Computed values

Rh2NiSb in I4/mmm was studied in SevenNet-l3i5 (machine-learned potential) (remark: without LO-TO splitting), where its top zone-centre optical mode equals 176 cm-1.
K2AcLaSe4 in P2/m was studied in PBEsol, where its ΔH_f equals -1.79 eV per atom.
KNaTeBr2Cl4 in No. 5 was studied in LDA (remark: doubtful: it includes the strain energy of another functional's geometry), where its ΔH_f equals -1.30 eV per atom.
Within SevenNet-l3i5+D3(BJ) (machine-learned potential), Ba2CuNiO4 in C2/m (-2% biaxial strain in the (001) plane) (remark: without LO-TO splitting) is found to have a top zone-centre optical mode of 569 cm-1.
V2Co3Al in P4/mmm was studied in PBEsol+SOC, where its total magnetic moment per atom equals 0.65 μ_B/atom.
Within EV93, Rb3LaI6 in C2/m is found to have a calculated lowest direct band-gap energy E_dir of 3.163 eV.
Ag2NiGeS4 in No. 82 was studied in PBEsol, where its ΔH_f equals -0.24 eV per atom.
Within BLYP, Mo3IrCuAl3 in No. 156 is found to have a mean atomic volume of 16.6 A^3/atom.
ordered Sn0.4Si0.2Ge0.4 in No. 160 (under an applied pressure of 6 GPa) was studied in r2SCAN, where its mean atomic volume equals 24.8 A^3/atom.
Within HSE06, Hf2ZrN in No. 71 is found to have a density of states N(E) averaged over approximately E_F ± 0.2 eV of 0.395 states/eV per atom and a mean Fermi speed of 4.240 10⁵ m/s.
Ge3Si2C in No. 156 (under biaxial strain of +2.4% in the (11-20) plane) was studied in GFN1-xTB (tight binding), where its density of states N(E) averaged over approximately E_F ± 0.2 eV equals 0.162 states/eV per atom, its strain energy E_s equals 5.329 meV atom⁻¹ and its average in-plane normal stress (+ tensile, − compressive) equals 1.592 GPa.
Within r2SCAN, NbPSe in Immm is found to have a mean atomic volume of 17.6 A^3/atom. When NbPSe (Immm) is measured, the volume is 17.15 Å³/atom (diffraction).